crystal & space group & case & theory & volume per atom [Å³/atom] & observed \\
\hline
B2 RhAl & Pm-3m, #221 & - & PET-OMat-S (machine-learned potential) & 13.5 & - \\
antiperovskite Cr3GaN & - & under biaxial strain of -2.4% in the (001) plane & SevenNet-0 (machine-learned potential) & 10.9 & - \\
19H-SiC & P3m1 & +0.5% biaxial strain in the (10-10) plane & Tersoff (force field) & 10.2 & unstrained SiC (P3m1): volume 10.34 Å³/atom (diffraction) \\
PdNiGe2 & Pmn2_1, #31 & under biaxial strain of -0.8% in the (010) plane & GGA-PBE & 15.1 & - \\